Computed values

When a sheet of GeP [C2/m] (1 layer) is calculated with HSE06@PBE, the computed band gap is 2.34 eV. In experiments on bulk GeP (C2/m), the band gap is 0.9 eV.